How well do first-principles methods describe BaSm2Te4 (Pnma)?

Volume
- calculated, r2SCAN+rVV10: 36.53 Å³/atom
- calculated, r2SCAN: 37.26 Å³/atom
- lab: 36.07 Å³/atom (diffraction)